formula, symmetry, case, theory, remark, theoretical band gap [eV], lab value
Cu5O8, F-43m, -, DFT-r2SCAN, doubtful, 0.0, -
rhombohedral MgCd₆S₇, "R3m, no. 160", -, MS2, -, 1.6, -
monoclinic PtTa₂Te₆, "C2/m, no. 12", at 0.5 gigapascals, r²SCAN+D3(BJ), -, 0.0, -
KReBr6, R-3, -1% biaxial strain in the (0001) plane, DFT-PBEsol, -, 0.0, -
CdZn3O4, P-4m2, "-2.25% biaxial strain in the (001) plane, other dimensions held", PBE0, -, 2.5, "CdZn3O4 (alloy, P63mc): band gap = 2.46 eV (film, near-band-edge luminescence)"
rhombohedral MgBe₂Zn₂S₅, "R3m, no. 160", "(10-10) in-plane biaxial strain of -3%, no out-of-plane cell relaxation", GAM, -, 3.4, -
Mo2V2STe7, P3m1, "+1% uniaxial strain along [0001], other dimensions held", HSE06+D3(BJ), -, 0.0, -
monoclinic Hf₂ReS₃Se₃, "Cm, no. 8", -, OFR2, -, 0.0, -
tetragonal IrCu₁₂Ga₃, "P4/mmm, no. 123", cell parameters taken from IrNi₁₂Ga₃, DFT-PBEsol, -, 0.0, -
ZnAl5, Cmmm, on the lattice of ZnGa5, DFT-HSE06, -, 0.0, -
trigonal Cs₂CeI₆, "P-3m1, no. 164", -, PBEsol+D3(BJ), -, 0.8, -
rhombohedral Hf₄C₃O, "R-3m, no. 166", cell parameters taken from Ti₄C₃O, DFT-HSE06, -, 0.0, -
monoclinic BaPbAs, "P2₁/m, no. 11", cell parameters taken from BaSbAs, DFT-HSE06, -, 0.0, -
trigonal ScInPbCl₆, "P312, no. 149", -, DFT-PBEsol, -, 2.8, -
Lu6Se5, C2/m, -1.6% biaxial strain in the (001) plane, DFT-PBEsol, -, 0.0, -
orthorhombic Y₃TaO₇, "Cmcm, no. 63", -, DFT-PBEsol, -, 3.5, -
orthorhombic Al₂Ni, "Pnma, no. 62", -, DFT-PBEsol, -, 0.0, -
cubic V₂Ir, "Fd-3m, no. 227", -, DFT-HSE06, -, 0.0, "V2Ir (phase not stated): band gap = 0 eV (a metal, no gap)"
rhombohedral IrNiSi₄, "R-3m, no. 166", -, DFT-r2SCAN, -, 0.0, -
trigonal MgZn₅Se₂Te₄, "P3m1, no. 156", uniaxial [1-100] strain of +0.75%, WC, -, 0.8, -
monoclinic LiMg₃Hf₄Co₆, "Pm, no. 6", -, HISS, -, 0.0, -
PtCo2, Fd-3m, -, DFT (LDA), -, 0.0, -
high quartz (silicon(IV) oxide), -, -, DFT-PBEsol, -, 5.6, SiO2 (phase not stated): band gap = 9.0 eV (300 K)
monoclinic Na₂ScCrSe₄, "P2/m, no. 10", "two-up, one-down spin sequence", DFT-r2SCAN, -, 1.0, -
SrCuH4, I4/mcm, -, DFT-HSE06, -, 0.0, -
rhombohedral Hg₂CrAl₃O₈, "R-3m, no. 166", -, DFT-r2SCAN, -, 1.4, -
hexagonal WTiS₂Se₂, "P-6m2, no. 187", (0001) in-plane biaxial strain of +2.4%, r²SCAN+D3(BJ), -, 0.0, -
TiNb4N5, C2/m, -, DFT-PBEsol, -, 0.0, -
tetragonal Tl₂ZnF₄, "I4/mmm, no. 139", (001) in-plane biaxial strain of -1%, DFT-r2SCAN, -, 3.9, -
LiHfPd2, Fm-3m, -, DFT-HSE06, -, 0.0, -
rhombohedral TlHF₂, "R-3m, no. 166", -, N12, -, 4.3, -
cubic Ru₃Ga, "Pm-3m, no. 221", cell parameters taken from Fe₃Ga, PBEsol+DMFT, -, 0.0, -